Computed values

[PBEsol, at 300 K with vibrations, on the crystal relaxed again in that] Ca3Al2Si3O12 in Ia-3d: volume = 10.5 Å³ per atom; vs experiment: volume 10.38 Å³/atom (156 K, diffraction)
[r2SCAN] rock salt PdH: volume = 8.6 Å³ per atom; vs experiment: volume 8.52 Å³/atom (diffraction)
[B3LYP] Yb2CdS4 in Fd-3m: volume = 25.5 Å³ per atom; vs experiment: volume 24.24 Å³/atom (diffraction)
[revPBE+D3] monticellite (CaMgSiO4) in Pnma: volume = 12.2 Å³ per atom; vs experiment: volume 12.20 Å³/atom (diffraction)